Simulation summary

HSE gives Nb6Mo4CoRu in I4/mmm a total magnetic moment per atom of 0.1 Bohr magnetons per atom. GGA-PBEsol gives SrPtO3 in Imma (+2% isotropic strain within the (100) plane) a mean atomic volume of 13 Å³/atom. GGA-PBEsol gives CsKPbF6 in P3m1 (-1% isotropic strain within the (0001) plane) a strain energy E_s of 0.497 meV/atom and an average in-plane stress (tensile positive) of -0.436 GPa. HSE gives RhIn2 in Fm-3m an elastic stiffness constant C44 of 31.56 GPa, a ν_H of 0.362, an isotropic aggregate V_P of 4.111 km/s, an aggregate shear-wave velocity V_S of 1.909 km/s and a θ_D^el of 232.0 K. GGA-PBEsol predicts that Zr4CN3 in R-3m (+3% shear strain between [0001] and [1-100]) (remark: without LO-TO splitting) has a highest-frequency Γ mode without LO–TO splitting of 614 1/cm. r2SCAN+D3(BJ) predicts that NiO2 in P63mc (-0.75% isotropic strain within the (0001) plane) has a strain energy E_s of 1.626 meV/atom and an average in-plane stress (tensile positive) of -3.576 GPa. GGA-PBEsol predicts that InAlB2N4 in Pm has a mean atomic volume of 9 Å³/atom. HSE gives VMo2AlC2 in P63/mmc (cell parameters taken from TiMo2AlC2) a calculated band gap of 0.0 eV. rev-vdW-DF2 predicts that MgCdZn2S4 in I-4 has a formation enthalpy of -1.0 eV atom⁻¹. r2SCAN0 gives AgHg2AlTe4 in I-42m (at 1.5 GPa) a calculated band gap of 1.9 eV. optB86b-vdW predicts that RuSF in P3m1 has a D(E) averaged from about 0.2 eV below to about 0.2 eV above E_F of 0.886 states/eV per atom, an average electron speed at the Fermi level of 1.419 10⁵ m/s, a degree of spin polarisation around E_F of -34.66 % and a largest on-site spin moment of 0.360 μ_B. PET-OMAD-S (machine-learned potential) predicts that Y2ScRh3 in P4/mmm has a mean atomic volume of 18 Å³/atom. HSE predicts that HfTaMoRu in P4mm has a calculated band gap of 0.0 eV. GGA-PBEsol gives Al3Ga2PAs4 in Imm2 (remark: without LO-TO splitting) a highest-frequency Γ mode without LO–TO splitting of 415 1/cm. HSE gives TiCu2Al in Fm-3m (-0.8% isotropic strain within the (001) plane) a D(E) averaged from about 0.2 eV below to about 0.2 eV above E_F of 0.329 states/eV per atom, an average electron speed at the Fermi level of 6.561 10⁵ m/s, a strain energy E_s of 0.665 meV/atom and an average in-plane stress (tensile positive) of -0.917 GPa. MACE-MPA-0 (machine-learned potential) gives CsInTe2 in I-4m2 a mean atomic volume of 42 Å³/atom. Measurements on CsInTe2 (C2/c) find a volume of 42.56 Å³/atom (293 K, diffraction). MACE-MPA-0 (machine-learned potential) predicts that Ag2Ru5 in I4/mmm (on the lattice of Ag2Cu5) has a lowest zone-center optical phonon frequency (negative if imaginary) of 95.63 1/cm. HLE17 predicts that BaPbSn2F8 in Imm2 has a harmonic average of the effective mass of holes over crystal directions of 2.632 m0. GGA-PBEsol predicts that Zr3Pb in P63/mmc (remark: without LO-TO splitting) has a highest-frequency Γ mode without LO–TO splitting of 192 1/cm. PET-OMat-S (machine-learned potential) gives Rh3Cu6InSn2 in C2/m (sheared by +1.5% between the [010] and [100] axes) a strain energy E_s of 0.551 meV/atom and a shear stress σ_s of 0.805 GPa. HSE gives PtGe2 in Pnnm a D(E) averaged from about 0.2 eV below to about 0.2 eV above E_F of 0.285 states/eV per atom. r²SCAN gives Sr2AsBr in C2/m a maximum phonon frequency at Γ (simulation cell) of 169.0 1/cm. optB88-vdW predicts that CdGeBr6 in R-3 has a calculated lowest direct bandgap of 0.344 eV. r2SCAN+D3(BJ) gives 3R-MoSSe (-0.75% isotropic strain within the (0001) plane) a (0001) out-of-plane strain of 0.428 %. GGA-PBEsol predicts that Rb3LuBrCl5 in P1 has a static ε_r of 7. Stillinger-Weber (force field) gives Zn4SeTe3 in Pmm2 a compression modulus of 64 GPa. BEEF-vdW gives IBr in Cmcm (remark: doubtful: it relaxed to a cell whose proportions differ from the given one's by over 8%) a mean atomic volume of 46 Å³/atom. HSE gives PbGe2Si5 in Pmm2 (remark: without LO-TO splitting) a highest-frequency Γ mode without LO–TO splitting of 473 1/cm. evGW0@r2SCAN gives RbBaSrO6Br in R3m (on the lattice of RbBaSrO6I) a calculated band gap of 3.6 eV. PET-OMat-S (machine-learned potential) gives YIrP in P-62m an elastic stiffness constant C44 of 60.88 GPa, a ν_H of 0.327, an isotropic aggregate V_P of 4.828 km/s, an aggregate shear-wave velocity V_S of 2.449 km/s and a θ_D^el of 316.7 K. r²SCAN predicts that W2GaC in R3m (+1.2% biaxial strain in the (0001) plane) has an a-axis length of 3.031 Å, a lattice constant c of 19.94 Å, a D_calc of 14.12 g/cm3, an average nearest-neighbor distance ⟨d_NN⟩ of 2.278 Å, a minimum first-shell distance around Ga of 2.730 Å and a maximum distance from Ga to its first-shell neighbors of 3.031 Å. r²SCAN predicts that IrPd3Al4 in P4/mmm has a mean atomic volume of 14 Å³/atom.